Simulation summary

Compound, Symmetry, Case, Functional, Result, experiment
monoclinic ordered In₀.₅Al₀.₅P₀.₅Sb₀.₅, "P2₁/m, no. 11", under biaxial strain of -1% in the (001) plane, HSE12s, theoretical band gap 0.0 eV, -
monoclinic C₁₀Br₈, "P2₁/c, no. 14", -, r2SCAN+D3(BJ)-ATM, lowest optical phonon at the zone centre (negative if imaginary) 16.60 cm⁻¹; mean electronic relative permittivity 3.521; long-wavelength refractive index (mean over directions) 1.876, -
SnZrSSe₃, -, "atomically thin sheet, +2% in-plane uniaxial strain perpendicular to the shortest lattice vector, other dimensions fixed", DFT-PBEsol, "energy relative to the unstrained cell 2.519 meV/atom; uniaxial stress, positive in tension 0.991 N/m", -
cubic Ba₃WO₆ (tribarium tungstate), "Fm3̄m, no. 225", -, DFT (r2SCAN), electron effective mass 0.69 m_e, -
AlN (aluminum nitride), -, applied [112̄0]–[11̄00] shear of +2.25%, DFT-PBEsol, electron effective mass 0.29 m_e, -
orthorhombic Al₄Co₅Ti₃, "Pmm2, no. 25", under biaxial strain of +4.5% in the (010) plane, AM05, density of states within about 0.4 eV of the Fermi level 0.755 states/eV per atom; spin polarisation near the Fermi level -2.40 %; largest spin moment on one atom 0.161 μB, -
monoclinic SnGeO₃, "P2₁/m, no. 11", -, DFT (LDA), electron effective mass 0.46 m_e, -
monoclinic Sn₃PdNi₃, "Cm, no. 8", -, MACE-MPA-0 (machine-learned potential), volume 17 Å³/atom, -
ZnSnAs2, Ama2, -, PET-OMAD-S (machine-learned potential), volume 25 Å³/atom, ZnSnAs2 (I-42d): volume 25.04 Å³/atom (diffraction)
orthorhombic Ni₇PdPtMn₃, "Pmmm, no. 47", at 3 GPa, LDA+SOC, magnetic moment 1.1 μB/atom, -
rhombohedral ZnBa₂B₂O₆, "R3̄m, no. 166", -, WC, hole mass (harmonic mean over directions) 1.229 m_e, -
tetragonal Ni₄Pd₃Pt, "I4/mmm, no. 139", -, DFT (LDA), magnetic moment 0.5 μB/atom, -